DFT results

NaSbO$_{3}$ (sodium antimonate) in Pm$\bar{3}$m
functional: LDA
Hill shear modulus: 114.4 GPa
E$_{Hill}$: 280.2 GPa
C11: 400.4 GPa
C12: 54.39 GPa
C44: 86.21 GPa
Poisson's ratio ν$_{H}$ in the Hill approximation: 0.225

Be3CdS2Te2 in R3m
functional: vdW-DF-cx
conduction-band effective mass: 0.27 m_0

HfTi3CN in Amm2, -3% uniaxial strain along [100]
functional: PET-OMAD-S (machine-learned potential)
volume per atom: 13.0 Å³/atom

La2NiO4 in Fmmm, +4.5% shear strain between [110] and [001]
functional: PBE
remark: doubtful
reciprocal of the direction-averaged inverse hole effective mass: 0.528 m_0

Au2 In3 Sb1 in R3m
functional: PET-OMAD-S (machine-learned potential)
remark: without LO-TO splitting
ω$_{max}$(Γ): 129 1/cm

Mg2Zn2STe3 in Pm, +1.6% biaxial strain in the (001) plane
functional: PBE+D3(BJ)
reciprocal of the direction-averaged inverse hole effective mass: 0.292 m_0

S1 Se1 W1, 2D sheet
functional: HSE06
calculated E$_{g}$ (direct): 2.393 eV

Ga1 In1 S6 Y2 in P$\bar{6}$m2, 6 GPa
functional: PET-MAD-S 1.6 (machine-learned potential)
volume per atom: 22.2 Å³/atom

Hf2 N1 P1 in R$\bar{3}$m
functional: rev-vdW-DF2
DOS within ~0.2 eV of E$_{F}$: 0.198 states/eV per atom
⟨v$_{F}$⟩: 4.087 10⁵ m/s

SnPbSSe in R3m
functional: PET-OMAD-S (machine-learned potential)
remark: without LO-TO splitting
ω$_{max}$(Γ): 183 1/cm

Nb3 O8 Ti1 in Immm, -3% (001) biaxial strain
functional: CHGNet 0.3.0 (machine-learned potential)
total energy per atom referenced to zero strain: 27.61 meV atom⁻¹
average in-plane stress (tensile positive): -14.28 GPa

Lu1 O2 S1 Ti1 in P4/mmm
functional: MACE-MPA-0 (machine-learned potential)
remark: without LO-TO splitting
ω$_{max}$(Γ): 523 1/cm

Ge1 Nb2 O2, 2D sheet
functional: PBEsol
average nearest-neighbor distance ⟨d$_{NN}$⟩: 2.058 Å
thickness between the outermost atoms: 6.872 Å
lattice parameter a: 3.026 Å
mean distance d$_{avg}$ of the 2 nearest atoms from the Nb site: 1.880 Å

Ge1 Mo1 Pd1 in P4/nmm
functional: PBE
volume per atom: 16.2 Å³/atom

Mg1 O6 Zn5 in Cm
functional: PBEsol
E$_{form}$: -1.69 eV per atom

Fe1 Ni1 Pt1 in P3m1, +1% (0001) biaxial strain
functional: EAM (force field)
total energy per atom referenced to zero strain: 2.374 meV atom⁻¹
average in-plane stress (tensile positive): 3.079 GPa

beta-ruthenium tetraphosphide in P$\bar{1}$
functional: PBEsol
lattice parameter a: 4.696 Å
b: 7.130 Å
lattice parameter c: 7.507 Å
theoretical density: 4.878 g cm⁻³
average nearest-neighbor distance ⟨d$_{NN}$⟩: 2.210 Å
measured: a = 4.713 Å (diffraction, on the paper's own axes), density = 4.84 g/cm³ (h (triclinic), 298 K, X-ray density)

Ga3 N8 V3 in P$\bar{6}$
functional: PBEsol
volume per atom: 12.8 Å³/atom

Si9 Sn1 in R3m
functional: PBE
lattice parameter a: 3.944 Å
lattice parameter c: 48.54 Å
theoretical density: 2.831 g cm⁻³
average nearest-neighbor distance ⟨d$_{NN}$⟩: 2.384 Å

Cr3 O12 Sr4 W1 in P4/mmm
functional: PBE+U
maximum spin magnetic moment on a single atom: 2.860 Bohr magnetons

Hf1 O6 Pb2 Zr1 in P4/mmm, 8 GPa
functional: LDA
volumetric change: -3.844 %

O8 Ti3 Zr1 in P2/m, -2% (010) biaxial strain
functional: rigid-ion Morse (force field)
total energy per atom referenced to zero strain: 12.54 meV atom⁻¹
average in-plane stress (tensile positive): -9.361 GPa

C7 Si6 Sn1 in R3m
functional: GFN1-xTB (tight binding)
conduction-band effective mass: 0.64 m_0

GaAlO3 in R32
functional: LDA
calculated E$_{g}$ (direct): 4.187 eV
measured: GaAlO3 (alloy, R-3c): band gap = 6.45 eV (film, XPS energy-loss onset)